Simulation summary

Calculations on the (001) face of Co5 Pt2 (space group C2/m, monoclinic) (11.4-Å-thick slab) with r2SCAN meta-GGA yield a magnetic moment of 1.53 μB per atom. With WC, we obtain for Al1 Gd1 Ni1 (space group P-62m, hexagonal) a magnetic moment of 2.37 μB per atom. Calculations on TiCo2Si (space group Fm-3m) with HSE06 hybrid DFT yield a magnetic moment of 0.50 μB per atom. In experiments on it, the net moment is 0.49 μB/atom (at 5 K, by SQUID magnetometry, on a polycrystal). Calculations on the (100) surface of PtNi4Cu4 (space group I4/mmm) (15.2 Å film) with DFT (PBEsol) yield a magnetic moment of 0.13 μB per atom. With r2SCAN meta-GGA, we obtain for Ni2 Pt1 Rh1 (space group P4mm, tetragonal) a magnetic moment of 0.72 μB per atom. Calculations on Au1 Cr1 Pd2 (space group P4/mmm, tetragonal) with optB86b-vdW yield a magnetic moment of 0.84 μB per atom. With HSE06 hybrid DFT, we obtain for the (110) face of Co1 Ir3 Si2 (space group Pmc21, orthorhombic) (6.9-Å-thick slab) a magnetic moment of 0.33 μB per atom. Calculations on the (001) face of Co5 Ni2 (space group C2/m, monoclinic) (5.4-Å-thick slab) with r²SCAN+rVV10 yield a magnetic moment of 1.60 μB per atom.